DFT results

Formula, Symmetry, Case, lab value, Method, Remark, Calculated Eg^dir [eV]
cubic Ag3PO4, -, -, -, DFT (PBE), -, 0.325
Ag2TaNbO6, R3, under biaxial strain of +1.2% in the (0001) plane, -, HSE06@PBE, -, 3.867
BaAg2Se2, P-3m1, using the BaAg2S2 cell parameters, -, r2SCAN meta-GGA, -, 1.152
SnSi5C6, P3m1, -, -, GFN1-xTB (tight binding), -, 2.531
zinc-blende GaP, F-43m, at 4 GPa, "GaP (zincblende, F-43m) at ambient pressure: smallest direct gap 2.8 eV (Γ15v to Γ1c)", HSE06@PBE, -, 2.884
YPbSbI2, P-6m2, -, -, revTPSS, -, 0.715
MgZnO2, P-4m2, shear strain of +1.8% between the [100] and [001] directions, "MgZnO2 (alloy, P63mc): band gap 4.5 eV (film)", GW (G₀W₀@PBE), -, 3.905
Mg3P2, P-3m1, under biaxial strain of -1% in the (0001) plane, unstrained Mg3P2 (Ia-3): band gap 1.6 eV (approximate value), PBE0@PBE, -, 3.405
ZrO2, P42/nmc, -, "ZrO2 (tetragonal, P42/nmc): smallest direct gap 5.87 eV (film, nanostructure, 5 nm layers in Al2O3 nanolaminate, Al2O3 absorption subtracted, optical transmission and reflection)", GW (G₀W₀@PBE), -, 5.670
Si, -, -, smallest direct gap 3.4 eV (300 K), HSE06@PBE, -, 3.291
PbSi7C8, P3m1, -, -, DFT (PBE), doubtful: the gap is so narrow that the bands may be crossed or inverted, 0.772
ScAlN2, P3m1, using the InAlN2 cell parameters, -, mBJ, -, 3.851
CdHgZn3Se5, Imm2, -, -, r2SCAN0, -, 2.227
zinc-blende GaN, F-43m, at 3 GPa, "GaN (zincblende, F-43m) at ambient pressure: band gap 3.28 eV (0 K)", GW (G₀W₀@PBE), -, 2.589
SiSnO4, P-4m2, -, -, GW (G₀W₀@PBE), -, 3.277
YInGaN3, C2/m, -, -, HSE06@PBE, -, 1.851
HfZrGe2O8, C2/m, under uniaxial strain of +0.5% in the [010] direction, -, DFT (PBE), -, 1.378
GaAs, -, shear strain of +4.5% between the [110] and [001] directions, "unstrained GaAs (zincblende, F-43m): band gap 1.42 eV (298 K)", GW (G₀W₀@PBE), -, 0.741
La2GeBr2, -, "sheet, +0.8% biaxial strain in its plane", -, TPSS, -, 0.503
ZnO, P63/mmc, -, ZnO (P63mc): band gap 3.4 eV, r2SCAN+rVV10, -, 1.010
wurtzite GeC, P63mc, starting from the wurtzite structure, -, DFT (PBEsol), -, 2.864
BeF2, P6222, -, -, HSE06@PBE, -, 10.36
1T-SnSSe, -, under biaxial strain of +1.6% in the (0001) plane, -, HSE06@PBE, -, 1.544
TaO2Cl, P4/mmm, -, -, SCAN, -, 2.559